Simulation summary

[SCAN] alpha-quartz-type GaAsO4 (P3121): elastic stiffness c33 = 105 GPa, elastic stiffness c44 = 27.5 GPa, elastic stiffness c66 = 15.8 GPa; vs lab value: C33 = 103.5 GPa (single crystal, Brillouin spectroscopy), C44 = 30.7 GPa (single crystal, Brillouin spectroscopy), C66 = 19.2 GPa (experiment quoted from Cambon et al.)
[optB86b-vdW] HoMnO3 (P63cm): elastic stiffness c33 = 332 GPa, elastic stiffness c44 = 93.5 GPa, elastic stiffness c66 = 55.3 GPa
[vdW-DF2] rocksalt yttrium monoantimonide: elastic stiffness c33 = 124 GPa, elastic stiffness c44 = 26.3 GPa, elastic stiffness c66 = 26.3 GPa
[PBE0] B1 potassium bromide: elastic stiffness c33 = 32.7 GPa, elastic stiffness c44 = 5.4 GPa, elastic stiffness c66 = 5.4 GPa; vs lab value: C44 = 5.05 GPa (single crystal, 293 K, ultrasonic)